First-principles data

crystal & symmetry & system & functional & remark & result & experiment \\
\hline
Cs₂CuNbSe₄ & Fddd & (100) facet, 4.3 Å thick & PBEsol & - & calculated electronic band gap 0.00 eV & - \\
Ga₂AlAs₂Sb & P3m1 & Zn_{Ga} (next to 1 As and 3 Sb), doped with 5.56% zinc & r²SCAN+D4 & - & calculated width of the largest electronic gap close to E_F 0.220 eV; calculated gap between the highest occupied and lowest unoccupied levels 0.000 eV & - \\
ordered Hf₀.₆Ti₀.₄N & R-3m & v_{Hf} (q = 0) (site 1 of 2), 40-atom cell, chemical potentials of the pure elements & PET-MAD-S 1.6 (machine-learned potential) & - & formation energy 2.01 eV & - \\
zinc monoselenide & - & thin film exposing the (110) face, roughly 8 angstroms thick & revTPSS & - & valence band maximum below the vacuum level 5.74 eV & - \\
germanium oxide & - & thin film exposing the (100) face, ca. 11 Å thick, outermost oxygen exchanged for sulfur & PBEsol & doubtful & work function 5.21 eV & - \\
SnGeTe2 & Cm & - & HSE06@PBE & - & calculated E_g^dir 0.487 eV & - \\
fcc zinc metal & - & (001) facet, 7.7 Å thick & PBEsol & - & average nearest-neighbour interatomic distance 2.703 Å; slab thickness between the outermost nuclei 5.823 Å; minimum atomic pair distance r_min 2.703 Å & - \\
SrPbTi₂O₆ & I-42m & - & PBE & - & average volume per atom 12.3 Å³ per atom & - \\
manganese aluminum germanide & - & thin film exposing the (001) face, roughly 12 angstroms thick & PBEsol & - & DOS near E_F (about ±0.2 eV) 0.517 states/eV per atom; spin polarization ratio near the Fermi energy -8.04 %; highest spin moment of any atom 1.970 Bohr magnetons & - \\
rutile magnesium difluoride & P4₂/mnm & (100) facet, 4.6 Å thick & PBEsol & - & valence band maximum below the vacuum level 9.43 eV & - \\
tantalum digermanide & P6₂22 & (0001) facet, 13.6 Å thick & PBE & - & DOS near E_F (about ±0.2 eV) 0.625 states/eV per atom & - \\
LaAl₆ & P4/nbm & Ba_{La}, 1 out of 4 & PBE & - & DOS near E_F (about ±0.4 eV) 0.292 states/eV per atom & - \\
cobalt monoaluminide & - & thin film exposing the (110) face, ca. 8 Å thick, outermost aluminum exchanged for iron & RPBE & - & net magnetic moment μ 1.16 μ_B/atom & - \\
YSc5N6 & C2/m & - & PBE & - & Voigt–Reuss–Hill shear modulus 142.3 GPa; modulus of elasticity (Hill average) 340.6 GPa & - \\
LaLuY₂O₆ & Cm & (010) facet, 5.5 Å thick & r2SCAN & - & valence band maximum below the vacuum level 4.10 eV & - \\
In2TeSe & Cm & sheet, 1 layer & r²SCAN+D3(BJ) & - & valence band maximum below the vacuum level 5.89 eV & - \\
cadmium aluminum sulfide & I4₁/amd & In_{Al}, 1 out of 8 & PBEsol & - & calculated width of the largest electronic gap close to E_F 2.081 eV; calculated gap between the highest occupied and lowest unoccupied levels 2.081 eV & CdAl2S4 (I-4): optical gap = 3.94 eV (assuming a direct transition, at 85 K, from optical transmittance and reflectance, on a single crystal) \\
hP12-WB2 & P63/mmc & N substituting for B (site 3 of 3), 12.5% N & PBEsol+SOC & - & DOS near E_F (about ±0.4 eV) 0.310 states/eV per atom & - \\
AgTlTe & Pnma & - & LDA & doubtful: it includes the strain energy of another functional's geometry & formation enthalpy -0.10 eV atom⁻¹ & formation enthalpy = -0.217 eV/atom (298 K, EMF) \\
Zn4TeSe3 & P-43m & - & PBEsol & doubtful & average high-frequency dielectric constant 7.993 & - \\
MgO & Fm-3m & (001) surface, 8.5 Å film & r2SCAN & - & electron affinity (EA) 1.33 eV & MgO (rocksalt, Fm-3m): electron affinity = 0.85 eV (300 K) \\
InGaNAs & - & thin film exposing the (11-20) face, slab thickness of about 8 Å, surface indexed in the ordered cell & PBE & - & electron affinity (EA) 4.56 eV & - \\
ordered Ge₀.₅Si₀.₅O₂ & Cmmm & (100) facet, 12.1 Å thick & HSE06@PBE & - & valence band maximum below the vacuum level 9.45 eV & - \\
TaNbO₅ & Pmm2 & Nb_{Ta} (q = 0) (5-fold site), 28-atom cell, chemical potentials of the pure elements & PBE & doubtful & formation energy 0.38 eV & - \\